First-principles data

NaCl-type SnSe / r2SCAN+rVV10 / volume 26.8 Å³ per atom [measured: volume = 27.27 Å³/atom (diffraction)]
ZnTi2N (No. 194) / phonons alone in PBEsol, at 300 K / mean free path of electrons at 300 K 5.2 nm